{"compound": "Co4Ga3Al", "space_group": "R-3m", "system": "at 1.5 GPa", "method": "HSEsol", "average volume per atom [Å³ per atom]": 11.0}
{"compound": "C2HgN2Se2", "space_group": "C2/m", "method": "r2SCAN+D3(BJ)", "average volume per atom [Å³ per atom]": 21.4}
{"compound": "Au4Ca4Si3Ge", "space_group": "R3", "method": "DFT-HSE06", "average volume per atom [Å³ per atom]": 22.9}
{"compound": "Zn3Hg2S3Te2", "space_group": "R3m", "method": "r2SCAN+rVV10", "average volume per atom [Å³ per atom]": 25.3}
{"compound": "Y2Ag5Si2", "space_group": "P4/mmm", "method": "DFT-HSE06", "average volume per atom [Å³ per atom]": 19.6}
{"compound": "Mn2ScBa3O9", "space_group": "P-3m1", "method": "DFT-PBEsol", "remark": "not the ground state; doubtful", "average volume per atom [Å³ per atom]": 12.3}
{"compound": "Zr3S2Te2Se2", "space_group": "P1", "system": "ordered P1 structure with 67% unlike-atom pairs", "method": "r2SCAN+D3(BJ)", "average volume per atom [Å³ per atom]": 27.0}
{"compound": "In2O3", "space_group": "C2/m", "system": "8 GPa", "method": "DFT-r2SCAN", "average volume per atom [Å³ per atom]": 11.8, "experiment": "In2O3 (R-3c) at ambient pressure: volume 12.61 Å³/atom (diffraction)"}
{"compound": "InFe2Y2", "space_group": "Cmmm", "method": "DFT-PBEsol", "average volume per atom [Å³ per atom]": 20.0}
{"compound": "Rb4ZrTiSb4", "space_group": "I222", "method": "DFT-r2SCAN", "average volume per atom [Å³ per atom]": 42.5}
{"compound": "Bi2Ir2O7", "space_group": "Fd-3m", "method": "DFT-PBEsol", "average volume per atom [Å³ per atom]": 12.5}
{"compound": "AgCa2", "space_group": "I4/mcm", "method": "DFT-r2SCAN", "average volume per atom [Å³ per atom]": 31.2}
{"compound": "HfSn3SSe7", "space_group": "P3m1", "method": "r2SCAN+D3(BJ)", "average volume per atom [Å³ per atom]": 25.6}
{"compound": "InZn2AgSe4", "space_group": "Pm", "method": "vdW-DF-C09", "average volume per atom [Å³ per atom]": 25.6}
{"compound": "CdVBr4", "space_group": "C2/m", "system": "parallel magnetic moments", "method": "rVV10", "average volume per atom [Å³ per atom]": 27.6}
{"compound": "AuAg2RbS2", "space_group": "C2/c", "method": "DFT-r2SCAN", "average volume per atom [Å³ per atom]": 28.4}
{"compound": "NbCo2Pb", "space_group": "Fm-3m", "method": "DFT (LDA)", "average volume per atom [Å³ per atom]": 14.2}
{"compound": "TaTi", "space_group": "P4/nmm", "method": "EAM (force field)", "average volume per atom [Å³ per atom]": 17.9}
{"compound": "Sn2Ga3IrScY2", "space_group": "Amm2", "method": "DFT-HSE06", "average volume per atom [Å³ per atom]": 20.9}
{"compound": "IrPt4Ag3", "space_group": "P3m1", "method": "MACE-MPA-0 (machine-learned potential)", "average volume per atom [Å³ per atom]": 16.3}
{"compound": "Al2AgLiSe4", "space_group": "I-4", "method": "r2SCAN+D3(BJ)", "average volume per atom [Å³ per atom]": 23.4}
{"compound": "Al2Ga3InAs2Sb4", "space_group": "P1", "system": "ordered P1 structure with 43% unlike-atom pairs", "method": "DFT-HSE06", "average volume per atom [Å³ per atom]": 27.7}
{"compound": "Mo2NbO6", "space_group": "P42/mnm", "method": "DFT-PBEsol", "average volume per atom [Å³ per atom]": 11.2}
{"compound": "RuCo2Ir2ZnGa2", "space_group": "P4mm", "method": "DFT-HSE06", "average volume per atom [Å³ per atom]": 13.4}
{"compound": "Pt2IrSi4", "space_group": "C2/m", "method": "DFT-r2SCAN", "average volume per atom [Å³ per atom]": 15.5}
{"compound": "gamma-GeSe", "space_group": "P63mc", "method": "rev-vdW-DF2", "average volume per atom [Å³ per atom]": 24.0, "experiment": "GeSe (Pnma): volume 22.57 Å³/atom (diffraction)"}
{"compound": "AlCd2AgSe4", "space_group": "I-42m", "method": "DFT-r2SCAN", "average volume per atom [Å³ per atom]": 26.7}
{"compound": "CrWO6", "space_group": "P4/nmm", "system": "5 GPa", "method": "CHGNet 0.3.0 (machine-learned potential)", "average volume per atom [Å³ per atom]": 13.3}
{"compound": "LaLuO3", "space_group": "P3m1", "system": "-0.8% biaxial strain in the (11-20) plane", "method": "DFT-PBEsol", "average volume per atom [Å³ per atom]": 14.2}
{"compound": "delta-VPO5", "system": "+1% [001] uniaxial strain", "method": "PET-MAD-S 1.6 (machine-learned potential)", "average volume per atom [Å³ per atom]": 13.0, "experiment": "unstrained VPO5 (Pnma): volume 11.87 Å³/atom (diffraction)"}
{"compound": "AgCaAs", "space_group": "P-62m", "method": "N12-SX", "average volume per atom [Å³ per atom]": 21.1, "experiment": "volume 21.32 Å³/atom (diffraction)"}
{"compound": "MgHg2PbTe4", "space_group": "R3m", "method": "DFT (LDA)", "average volume per atom [Å³ per atom]": 36.1}